Simulation summary

When TiBiScRuO6 [R3] is calculated with SevenNet-l3i5 (machine-learned potential), the volume is 12.5 Å³/atom.
We ran GGA-PBE on BeZnO2 [I-42d] and found that its volume is 9.3 Å³/atom.
When Sn8SSe5Te2 [Pm] is calculated with optB88-vdW, the volume is 30.9 Å³/atom.
When NiAs-type TiS is calculated with GGA-PBE, the volume is 14.9 Å³/atom. In the lab, TiS (P63/mmc) shows a volume of 15.18 Å³/atom (diffraction).
We ran PET-OMAD-S+D3(BJ) (machine-learned potential) on Ba3NP [Pm-3m] and found that its volume is 29.0 Å³/atom.
We ran PET-OMAD-S (machine-learned potential) on In2GaAsP2 [Cc] and found that its volume is 24.4 Å³/atom.
We ran MACE-MPA-0 (machine-learned potential) on Sn3SeTe2 [P-3m1] and found that its volume is 30.9 Å³/atom.
We ran AM05 on Zn4SeO3 [P-43m] and found that its volume is 14.0 Å³/atom.